Computed values

r2SCAN meta-GGA run on ScMgSn2 [P4/mmm] finished: bulk resistivity at room temperature = 21.2 μΩ·cm
DFT (PBEsol) run on fluorite-type AuIn2 finished: bulk resistivity at room temperature = 7.7 μΩ·cm; vs measured: resistivity = 6.3 μΩ cm (273 K)
DFT (PBEsol) run on ThRu [Cmcm] finished: bulk resistivity at room temperature = 23.3 μΩ·cm
DFT (PBEsol) run on SrNiN [P4/mmm] finished: bulk resistivity at room temperature = 3.7 μΩ·cm
DFT (PBEsol) run on Li2IrPt [Imm2] finished: bulk resistivity at room temperature = 8.6 μΩ·cm
r2SCAN meta-GGA run on NaBa(BH4)2 [R-3m] finished: bulk resistivity at room temperature = 120.6 μΩ·cm
r2SCAN meta-GGA run on CaNiZnSi2 [I-4m2] finished: bulk resistivity at room temperature = 11.8 μΩ·cm
r2SCAN meta-GGA run on BaIrAs [P213] finished: bulk resistivity at room temperature = 53.4 μΩ·cm
r2SCAN meta-GGA run on LiNiZnSi [F-43m] finished: bulk resistivity at room temperature = 8.1 μΩ·cm
r2SCAN meta-GGA run on Ca2Pt2Hg [Immm] finished: bulk resistivity at room temperature = 13.2 μΩ·cm
r2SCAN meta-GGA run on YbCu2Ge2 [I4/mmm] finished: bulk resistivity at room temperature = 10.0 μΩ·cm; vs measured: resistivity = 20 μΩ cm (polycrystal, 295 K)
r2SCAN meta-GGA run on ThCr2B6 [Immm] finished: bulk resistivity at room temperature = 16.7 μΩ·cm
DFT (PBEsol) run on Ta4NiGe [I422] finished: bulk resistivity at room temperature = 88.3 μΩ·cm
r2SCAN meta-GGA run on Ir2BeAl [Fm-3m] finished: bulk resistivity at room temperature = 2.4 μΩ·cm
r2SCAN meta-GGA run on Li2MgZn [F-43m] finished: bulk resistivity at room temperature = 8.8 μΩ·cm
DFT (PBEsol) run on MgAg2 [Cmcm] finished: bulk resistivity at room temperature = 3.5 μΩ·cm